Simulation summary

MnAu3Cu (C2/c) by HSE06 => magnetization M 0.89 μB/atom
TaNi3AlGa (No. 99) by RPA@r2SCAN (remark: doubtful: it includes the strain energy of another functional's geometry) => heat of formation -0.40 eV/atom
Pd3PtTe6 (No. 160) by PBEsol => N(E) within ~0.2 eV of E_F 0.391 states/eV per atom
In3Na2TiO6 (No. 12) by HSE06 => mean atomic volume 15.1 A^3/atom
D019 MoCo3 by PBEsol => N(E) within ~0.2 eV of E_F 0.834 states/eV per atom, spin polarisation in the vicinity of the Fermi level -1.32 %, maximum spin magnetic moment on a single atom 0.308 Bohr magnetons
Al5As4Bi (I-4) by PET-OMAD-S (machine-learned potential) => c44 43.12 GPa, polycrystalline Poisson's ratio ν (Hill average) 0.271, longitudinal sound velocity v_l (polycrystalline) 4.880 km/s, aggregate shear-wave velocity V_S 2.735 km/s, Debye temperature Θ_D from the average sound velocity 312.4 K
calcium indium sulfide (CaIn2S4) (No. 97) by MS2 => heat of formation -1.02 eV/atom
Ba2MnN3 (P-1) by BEEF-vdW => magnetization M 0.00 μB/atom
rocksalt yttrium monoarsenide, keeping the NpAs lattice by HSE06 => N(E) within ~0.2 eV of E_F 0.060 states/eV per atom
TiCrP (No. 189), +2.4% (0001) biaxial strain, out-of-plane dimension fixed by r²SCAN => N(E) within ~0.2 eV of E_F 0.520 states/eV per atom, ΔE vs. the undeformed cell 23.05 meV/atom, mean in-plane stress σ_∥ (positive = tensile) 11.55 GPa
Ga2Al4As3Bi3 (No. 156) by r²SCAN => mean atomic volume 27.3 A^3/atom
IrAg2CuAl4 (No. 156) by HSE06 => theoretical band gap 0.00 eV
C4F4S3 (No. 2) by rVV10 => lowest q = 0 optical phonon frequency ν_opt (minus sign if imaginary) 36.27 cm⁻¹
Sn4S2SeTe (No. 160) by r²SCAN => crystal density 5.617 g/cm3, nearest-neighbor distance averaged over all atoms 2.877 Å, unit-cell parameter a 4.233 Å, c 42.61 Å, average Sn-site bond length (6 nearest neighbors) 3.031 Å
HfSn2SSe5 (No. 156), under uniaxial strain of +1.5% in the [1-100] direction by TASK => m_e* 0.45 m_e
Cd4SSe2Te (Pmm2), at 2 GPa by PBEsol => m_e* 0.06 m_e
RuPd3Pt2Si3 (No. 38) by PBEsol+SOC => N(E) within ~0.2 eV of E_F 0.517 states/eV per atom
Ca6HfS8 (No. 225), under uniaxial strain of +3% in the [111] direction by WC => m_e* 0.53 m_e
Pb2V3O8 (No. 12) by r²SCAN => crystal density 6.621 g/cm3, nearest-neighbor distance averaged over all atoms 1.940 Å, unit-cell parameter a 12.28 Å, lattice parameter b 6.097 Å, c 4.965 Å, interaxial angle β in the conventional cell 110.3 °
Co4Ag (No. 166) by MACE-MPA-0 (machine-learned potential) (remark: without LO-TO splitting) => highest phonon wavenumber at q = 0 (without LO–TO splitting) 221 cm⁻¹
B2 IrAl by r²SCAN => heat of formation -1.04 eV/atom [measured: formation enthalpy -185 kJ/mol (give or take 0.018, by direct synthesis calorimetry)]
ScIn3Se4Te2 (No. 8) by PET-OMat-S+D3(BJ) (machine-learned potential) => lowest q = 0 optical phonon frequency ν_opt (minus sign if imaginary) 25.99 cm⁻¹
AgInSn (No. 12) by PET-OMat-S (machine-learned potential) (remark: doubtful: it relaxed to a cell whose proportions differ from the given one's by over 8%) => mean atomic volume 25.7 A^3/atom
Zn3ScInSe6 (No. 146) by HSE06 => heat of formation -0.97 eV/atom
Pd2Sn3 (No. 194), -4.5% equibiaxial strain in (10-10) by r2SCAN+D3(BJ) => mean atomic volume 20.5 A^3/atom
C18H4F4N4Te4 (No. 2) by r2SCAN+D3(BJ) => harmonic mean of the directional hole effective masses 2.019 m_e
NbW2Mo3Co7 (No. 160), -3.6% (0001) biaxial strain, out-of-plane dimension fixed by PET-OMat-S (machine-learned potential) => ΔE vs. the undeformed cell 65.62 meV/atom, mean in-plane stress σ_∥ (positive = tensile) -25.21 GPa
CrFeH (No. 51) by GAM => N(E) within ~0.2 eV of E_F 0.838 states/eV per atom
μ-Nb7Co6, at 4 GPa by r²SCAN => theoretical band gap 0.00 eV
Cr4AuGeC2 (No. 187) by HISS => theoretical band gap 0.00 eV
Pd2CuSn (No. 225), at 4 GPa by HSE06 => theoretical band gap 0.00 eV
WMoO6 (No. 123), at 5 GPa by PBEsol => mean atomic volume 13.4 A^3/atom